DFT results

1. C3H6N8 (P-1, triclinic), -1% biaxial strain in the (001) plane: HISS effective mass of electrons 3.54 m₀
2. CrFCl2 (Immm, orthorhombic), +1% biaxial strain in the (001) plane: r2SCAN+rVV10 unit-cell parameter a 3.412 angstrom, lattice constant b 3.872 angstrom, cell parameter along the c axis 11.40 angstrom, mass per unit volume 3.129 g/cm^3, ⟨dNN⟩ 2.139 angstrom, minimum first-shell distance around Cr 1.936 angstrom
3. Ba2SnGeO6 (P4/mmm, tetragonal), +2.4% biaxial strain in the (001) plane, other dimensions held: rSCAN strain-induced change in total energy 16.41 meV/atom, average of the two in-plane principal stresses (tension taken as positive) 8.206 GPa
4. Cs2TaBr6 (Fm-3m, cubic): SevenNet-l3i5 (machine-learned potential) bulk modulus B0 9 GPa
5. NaAc2FeS6 (Fm-3m, cubic): DFT (PBEsol) electronic density of states near the Fermi level (within about 0.2 eV) 0.664 states/eV per atom, spin polarisation near the Fermi level -51.92 %, shear modulus (VRH average) 9.74 GPa, VRH Young's modulus 27.99 GPa, C11 117.2 GPa, C12 51.99 GPa
6. YFeGa (P4/nmm, tetragonal), +2% biaxial strain in the (110) plane, other dimensions held: rMS-RPBEl electronic density of states near the Fermi level (within about 0.2 eV) 0.599 states/eV per atom, strain-induced change in total energy 9.077 meV/atom, average of the two in-plane principal stresses (tension taken as positive) 3.874 GPa
7. W2MoVTe8 (P3m1, trigonal): HSEsol calculated band gap 0.50 eV
8. TaMoN2 (P-3m1, trigonal): DFT (LDA) (remark: doubtful: it includes the strain energy of another functional's geometry) formation energy from the elements -1.09 eV/atom
9. VMo3S7Se (P3m1, trigonal), on the lattice of NbMo3S7Se: HSE06+D3(BJ) magnetization M 0.08 μ_B/atom
10. ditantalum boride (I4/mcm, tetragonal): DFT (PBEsol) cell volume per atom 13.4 Å³/atom [experiment: volume 13.56 Å³/atom (diffraction)]
11. C3H8ClNO4 (P2_1/c, monoclinic), at 1 GPa: DFT (LDA) calculated band gap 6.59 eV
12. antimony telluride (I4_1md, tetragonal), on the lattice of In2Te3: DFT (r2SCAN) median optical excitation energy 1.754 eV
13. Hf6MnAsP (P-6, hexagonal), spins alternating (10-11) planes: DFT (PBEsol) (remark: doubtful) highest spin moment of any atom 0.000 μ_B, energy relative to the FM-initialized state 18.89 meV per Mn atom
14. C4H4O2 (P-1, triclinic): HSE06+D3 cell volume per atom 10.2 Å³/atom [experiment: volume 10.66 Å³/atom (190 K, diffraction)]
15. B11 TiAg (P4/nmm), +1.6% uniaxial strain along [110]: rev-vdW-DF2 electronic density of states near the Fermi level (within about 0.2 eV) 0.505 states/eV per atom
16. Sn6GeSi3 (R3m, rhombohedral), +3% biaxial strain in the (0001) plane: DFT (r2SCAN) strain-induced change in total energy 17.59 meV/atom, average of the two in-plane principal stresses (tension taken as positive) 3.151 GPa
17. CuAuSn (I4/mmm): SevenNet-l3i5 (machine-learned potential) cell volume per atom 18.9 Å³/atom
18. V5Ru2Fe (I4/mmm, tetragonal), -1% uniaxial strain along [001]: DFT (r2SCAN) unit-cell parameter a 4.168 angstrom, cell parameter along the c axis 11.71 angstrom, mass per unit volume 8.373 g/cm^3, ⟨dNN⟩ 2.525 angstrom, minimum first-shell distance around V 2.512 angstrom, longest V bond length in the first coordination shell 3.049 angstrom
19. CdCu7S5Se3 (P3m1): DFT (r2SCAN) cell volume per atom 19.2 Å³/atom
20. CaMn2O8 (P-3m1): r2SCAN+D3(BJ) mass per unit volume 2.945 g/cm^3, ⟨dNN⟩ 1.655 angstrom, unit-cell parameter a 6.021 angstrom, cell parameter along the c axis 4.993 angstrom, mean bond length between the Ca site and its 6 nearest neighbours 2.327 angstrom
21. C10H6S2 (P-1): rVV10 effective mass of electrons 1.49 m₀
22. Fe5Cu2Ni (R-3m, rhombohedral), on the lattice of Ru5Cu2Ni: DFT (r2SCAN) electronic density of states near the Fermi level (within about 0.2 eV) 0.780 states/eV per atom, spin polarisation near the Fermi level -62.28 %, highest spin moment of any atom 3.146 μ_B
23. CsRb2Ag3As2 (R-3m, rhombohedral), -3% biaxial strain in the (0001) plane: BLYP calculated band gap 1.34 eV
24. BaIr2Sn5 (Immm, orthorhombic): MACE-MPA-0 (machine-learned potential) bulk modulus B0 64 GPa